Simulation summary

chalcopyrite CuGaSe2 (I-42d) by PET-OMAD-S (machine-learned potential) -> cell volume per atom 21.5 Å³/atom; vs measured: volume = 21.76 Å³/atom (293 K, diffraction)
(10-10)-oriented Cl1 H1 Li2 surface (R-3m), d_slab = 3.8 Å by HSE06@PBE -> calculated band gap 4.34 eV
Mo1 S1 Se1 (P-6m2), tantalum on the molybdenum site (next to 6 S), site fraction 1/8 by rev-vdW-DF2 -> substitutional energy -0.76 eV
C2 Sc1 Ta1 (R-3m), tungsten on the tantalum site, site fraction 1/7 by PBE+SOC -> DOS near E_F (about ±0.4 eV) 0.173 states/eV per atom